Calculated properties

According to GGA-PBEsol, tetragonal TaTiW2Mo2 [I4/mmm, tetragonal] has a volume per atom of 15.7 Å3/atom. According to HSE, triclinic Rb2InBiBrCl5 [P1, triclinic] has a volume per atom of 37.1 Å3/atom. At the PET-OMAD-S (machine-learned potential) level, Pd4AgSn [C2/m] shows a volume per atom of 15.6 Å3/atom. According to MACE-MPA-0 (machine-learned potential), triclinic Fe4As3PSe4 [P1, triclinic] has a volume per atom of 15.4 Å3/atom. At the PET-OMAD-S (machine-learned potential) level, monoclinic Mg2Al3GaGe2N8 [Cm, monoclinic] shows a volume per atom of 11.3 Å3/atom. According to GGA-PBEsol, triclinic Cu4Al4Te3SeS4 [P1, triclinic] has a volume per atom of 21.5 Å3/atom. At the r²SCAN level, monoclinic Sc4GeO8 [C2/m, monoclinic] shows a volume per atom of 11.9 Å3/atom. According to MACE-MPA-0 (machine-learned potential), monoclinic CoSe2 (cobalt diselenide) [C2/m, monoclinic] has a volume per atom of 17.6 Å3/atom. In the lab, CoSe2 (Pa-3) shows a volume of 16.76 Å³/atom (diffraction).